Computed values

With DFT-LDA, we obtain for K5AuCl4 in C2/m, No. 12 a calculated minimum direct band gap of 3.362 eV. With hybrid DFT (HSE06), we obtain for B2CTe in I-42d, No. 122 a calculated minimum direct band gap of 0.974 eV and a hole effective mass m_h* harmonically averaged over directions of 0.375 m₀. Calculations on K2CuIrH6 in P-3m1 (-0.5% biaxial strain in the (0001) plane) with DD-r2SCANH yield a calculated minimum direct band gap of 4.509 eV. Calculations on Mg3V2O8 in Cmce, No. 64 (uniaxially strained by +2.4% along [001]) with hybrid DFT (HSE06) yield a calculated minimum direct band gap of 4.967 eV. In experiments on unstrained Mg3V2O8 (Cmce), the optical gap is 3.85 eV (fundamental absorption boundary, optical absorption). With DFT-LDA, we obtain for ZrSSe in P3m1, No. 156 (at 4.5 GPa) (remark: doubtful: the gap is so narrow that the bands may be crossed or inverted) a calculated minimum direct band gap of 0.931 eV. Calculations on K2HSI in P21/m, No. 11 with r2SCANh yield a calculated minimum direct band gap of 4.719 eV. With r2SCAN+rVV10, we obtain for HfSSe in P3m1 (-1.5% biaxial strain in the (0001) plane) a calculated minimum direct band gap of 1.886 eV. Calculations on MgZn5Te6 in P3m1, No. 156 with GW (G0W0@HSE06) yield a calculated minimum direct band gap of 2.755 eV. With hybrid DFT (HSE06), we obtain for LiAgGa2Te4 in I-4, No. 82 (uniaxially strained by +3.6% along [110]) a calculated minimum direct band gap of 1.847 eV, an energy difference ΔE with respect to the unstrained lattice of 4.760 meV atom⁻¹ and a σ (uniaxial, tension positive) of 1.369 GPa. With DD-RSH-CAM, we obtain for TlBiSTe in R3m, No. 160 (at the lattice parameters of KBiSTe) a calculated minimum direct band gap of 0.923 eV. With GW (G0W0@HSE06), we obtain for GaAl2As2Sb in Cm a calculated minimum direct band gap of 2.011 eV. Calculations on S in P3221, No. 154 (uniaxially strained by +1.5% along [0001]) with GLLB-SC yield a calculated minimum direct band gap of 3.627 eV. With GW (G0W0@HSE06), we obtain for AuAlSe2 in I-42d, No. 122 a calculated minimum direct band gap of 1.384 eV. Calculations on ordered ZnSe0.2Te0.8 in I-4m2, No. 119 with DFT-LDA yield a calculated minimum direct band gap of 0.888 eV. With HSE03, we obtain for ordered Hg0.5Cd0.5S0.5Se0.5 in Pmm2, No. 25 a calculated minimum direct band gap of 0.667 eV. With hybrid DFT (HSE06), we obtain for MgSnHg2S4 in Cm, No. 8 (remark: doubtful) a calculated minimum direct band gap of 1.294 eV. Calculations on LuBrI2 in P21/m, No. 11 (ε_biax = -1.5% in the (010) plane) with HSE06+D3(BJ) yield a calculated minimum direct band gap of 3.275 eV, an energy difference ΔE with respect to the unstrained lattice of 1.421 meV atom⁻¹ and a half-trace of the in-plane stress tensor (compression negative) of -0.460 GPa. Calculations on ordered Ga0.25Al0.75N in Amm2, No. 38 (+2% uniaxial deformation along [100], cell otherwise fixed) with r2SCAN-L yield a calculated minimum direct band gap of 3.466 eV. Experimentally, Ga0.25Al0.75N (alloy, wurtzite, P63mc) has a band gap of 5.25 eV (film, 300 K, deep-UV photoluminescence). With hybrid DFT (HSE06), we obtain for PbB2GeO6 in R-3, No. 148 (at the lattice parameters of CaB2GeO6) a calculated minimum direct band gap of 5.902 eV. With GLLB-SC, we obtain for ferroelectric LiNbO3 in R3c (-1% biaxial strain in the (0001) plane) a calculated minimum direct band gap of 6.174 eV. In the lab, unstrained LiNbO3 (R3c) shows a smallest direct gap of 4.3 eV (single crystal, 298 K, direct transition). Calculations on CdAlAsSe in R3m, No. 160 with hybrid DFT (HSE06) yield a calculated minimum direct band gap of 1.962 eV. With hybrid DFT (HSE06), we obtain for BaRhO6I in P312, No. 149 (shear strain of +2.25% between the [11-20] and [0001] directions) a calculated minimum direct band gap of 3.577 eV. With hybrid DFT (HSE06), we obtain for thortveitite-type In2Si2O7 a calculated minimum direct band gap of 4.812 eV. With DD-r2SCANH, we obtain for TiSi2C3 in P63mc a calculated minimum direct band gap of 2.297 eV. Calculations on H4NI in P4/nmm with PBEsol+D3(BJ) yield a calculated minimum direct band gap of 3.844 eV. Calculations on CaAg2GeS4 in I222, No. 23 (uniaxially strained by +0.75% along [100]) with evGW0@r2SCAN yield a calculated minimum direct band gap of 2.175 eV. With revPBE0, we obtain for CsSbO2 in C2/c, No. 15 a calculated minimum direct band gap of 4.213 eV. With r2SCAN+D4, we obtain for Ga2Al2PAs3 in Fmm2 (+1.5% biaxial strain in the (001) plane, other dimensions held) a calculated minimum direct band gap of 1.609 eV. With hybrid DFT (HSE06), we obtain for Cd2BiSbO6 in R-3 a calculated minimum direct band gap of 3.892 eV. Calculations on Ag2LiGaF6 in Fm-3m, No. 225 (at the lattice parameters of K2LiGaF6) with hybrid DFT (HSE06) yield a calculated minimum direct band gap of 4.639 eV. Calculations on BaO2 in Cmcm, No. 63 with GAM (remark: doubtful: it relaxed to a cell whose proportions differ from the given one's by over 8%) yield a calculated minimum direct band gap of 2.374 eV. With r2SCAN+rVV10, we obtain for 2H-MoTe2 in P63/mmc (-3% biaxial strain in the (0001) plane) a calculated minimum direct band gap of 1.261 eV. When unstrained MoTe2 (P63/mmc) is measured, the smallest direct gap is 1.06 eV (spectroscopic ellipsometry).